Simulation summary

compound  symmetry  method  remark  Pugh's ductility index (B/G)  longitudinal wave speed cL [km/s]  transverse sound velocity [km/s]  average acoustic velocity [km/s]  Debye temperature [K]  minimum lattice thermal conductivity κ_min [W/m-K]  expt.
Ba4ClHN2  R-3m  r2SCAN+rVV10  -  1.94  3.71  2.05  2.28  231  0.50  -
silver bismuth selenide  Fdd2  r2SCAN+rVV10  -  2.64  2.98  1.49  1.68  171  0.39  AgBiSe2 (alloy, Fm-3m): longitudinal speed of sound = 2.889 km/s (ultrasonic measurement), transverse speed of sound = 1.459 km/s (ultrasonic measurement), mean speed of sound = 1.636 km/s (Debye average of measured ultrasonic speeds)
C4NbScTa2  P2/m  DFT-r2SCAN  metallic, and in good metals electrons carry most of the heat  1.34  7.57  4.64  5.12  678  1.9  -
F4SrV  C2/c  r2SCAN+U  -  2.35  5.19  2.70  3.02  369  0.99  -
Al7La3Zn2  R-3m  DFT-r2SCAN  metallic, and in good metals electrons carry most of the heat  1.34  5.56  3.40  3.75  407  0.91  -
AlGaIr4Sc2  P4/mmm  DFT-r2SCAN  metallic, and in good metals electrons carry most of the heat  1.91  5.22  2.90  3.23  390  1.0  -
FeO4Zn3  Amm2  r2SCAN+U  -  4.58  5.81  2.39  2.71  352  1.1  -
Nb6Ni7  R-3m  DFT-r2SCAN  metallic, and in good metals electrons carry most of the heat  2.06  6.21  3.37  3.76  468  1.3  -